r²SCAN predicts that Sc4Ta3NbO16 in C2 has a calculated band gap of 3.90 eV. GGA-PBEsol gives the (11-20) surface of Ba2AuCuAs2 in P-6m2 (6.6 Å thin film) (remark: doubtful: the gap is so narrow that the bands may be crossed or inverted) a calculated band gap of 0.03 eV. HISS predicts that a 2D form of Co2Te2ClBr in Pmm2 (2L) has a calculated band gap of 0.00 eV. HSE predicts that CsRbCdNiF6 in F-43m (remark: not the ground state; doubtful: two programs disagree under PBEsol) has a calculated band gap of 5.48 eV. r²SCAN+SOC gives the (100) surface of AuSnBi2 in Pmmn (7.8 Å thin film) a calculated band gap of 0.00 eV. r²SCAN+SOC predicts that ZrWGe in Pnma has a calculated band gap of 0.00 eV. HSE predicts that MgBeSi2As4 in I-4 has a calculated band gap of 1.80 eV. r²SCAN predicts that the (10-11) surface of dibarium nitride in R-3m (16.8 Å thin film) has a calculated band gap of 0.00 eV. When bulk Ba2N (R-3m) is measured, the band gap is 0 eV (metallic, no gap). HISS predicts that the (100) surface of PbSn4S5 in I4 (13.7 Å thin film) (remark: doubtful: the cells may differ in a second way, such as a distortion that only some of them made, so their differences needn't come from the stated change) has a calculated band gap of 1.36 eV. HSE predicts that Zr2V2CuAg3Ga8 in Fmm2 has a calculated band gap of 0.00 eV. GGA-PBEsol predicts that the (11-20) surface of Co4Cu3 in R-3m (3.7 Å thin film) has a calculated band gap of 0.00 eV. rMS-RPBEl gives the (010) surface of TiV2C in Cmcm (13.0 Å film) a calculated band gap of 0.00 eV. HSE06@PBE gives cadmium metastannate in R3c a calculated band gap of 2.33 eV. In the lab, CdSnO3 (Pnma) shows a band gap of 3.0 eV (powder). HSE predicts that the (311) surface of fluorite calcium fluoride (8.2 Å thin film) has a calculated band gap of 7.27 eV. As measured, bulk CaF2 (Fm-3m) has a band gap of 12.0 eV (approximate value). HSE gives the (110) surface of Zr3Te in P4/mmm (7.8 Å thin film) a calculated band gap of 0.00 eV. HSE gives Sr2MgS3 in P-3m1 a calculated band gap of 3.45 eV. v2-sregTM gives ReB2-type ruthenium diboride a calculated band gap of 0.00 eV. When RuB2 (orthorhombic layered, puckered boron honeycomb, Pmmn) is measured, the band gap is 0 eV (metallic, no gap). r²SCAN gives the (101) surface of Ba4SnP in P4/mmm (9.1 Å film) a calculated band gap of 0.00 eV. HSE gives the (11-20) surface of TaWC2 in P-6m2 (4.4 Å thin film) a calculated band gap of 0.00 eV. HSE predicts that LiTiTe2 in P-3m1 (remark: doubtful) has a calculated band gap of 0.91 eV. r²SCAN+SOC predicts that the (001) surface of Zr2AuC in Cmcm (9.3 Å film) has a calculated band gap of 0.00 eV. GGA-PBEsol gives the (110) surface of Nb2MoZn in P4/mmm (6.9 Å thin film) a calculated band gap of 0.00 eV. r²SCAN predicts that the (110) surface of PtCuAl in F-43m (8.2 Å thin film) has a calculated band gap of 0.00 eV. HSE predicts that the (001) surface of NbPt2Pd6 in C2/m (11.8 Å thin film) has a calculated band gap of 0.00 eV. HSE12s gives a 2D form of TiMnS4 in P2/m (2L) a calculated band gap of 0.00 eV. vdW-DF-cx predicts that Ta4NbIr5 in P4/mmm has a calculated band gap of 0.00 eV. r²SCAN+SOC gives SrLa7 in Immm a calculated band gap of 0.00 eV. HSE predicts that the (010) surface of Ti2Ru in Cmcm (19.8 Å thin film) has a calculated band gap of 0.00 eV. GGA-PBEsol gives the (11-20) surface of RaSb2O6 in P-31m (8.0 Å film) a calculated band gap of 2.12 eV. HSE12s+SOC gives the (001) surface of TaCuGe in Pnma (11.1 Å film) a calculated band gap of 0.00 eV. HSE predicts that the (110) surface of NbNi in P4/mmm (7.6 Å film) has a calculated band gap of 0.00 eV. r²SCAN gives the (11-20) surface of CoPdNi2 in P3m1 (5.1 Å thin film) a calculated band gap of 0.00 eV.